Simulation summary

[RPBE] Nb1 Ru3 Ta1 Ti1 (Pmm2, orthorhombic), at p = 8 GPa: electronic density of states near the Fermi level (within about 0.4 eV) = 0.778 states/eV per atom
[BLYP] rock salt HfN (Fm-3m, cubic): electronic density of states near the Fermi level (within about 0.2 eV) = 0.326 states/eV per atom, average electron speed at the Fermi level = 10.32 10⁵ m/s, Hill-averaged shear modulus GH = 139.3 GPa, Young's modulus E in the Hill approximation = 352.1 GPa, second-order elastic constant C11 = 515.9 GPa, second-order elastic constant C12 = 115.2 GPa [observed: shear modulus 174 GPa (rock salt), Young's modulus 464 GPa (NaCl type), C11 679 GPa (rock salt), C12 119 GPa (295 K, neutron scattering)]
[r²SCAN] Fe1 Ni1 O2 (P4/mmm, tetragonal): net magnetic moment μ = 1.50 μB/atom
[HSE06@PBE] ordered GaTe0.5Se0.25S0.25, sheet, uniaxial ε = -1% along the shortest lattice translation (remark: doubtful): valence band maximum below the vacuum level = 5.84 eV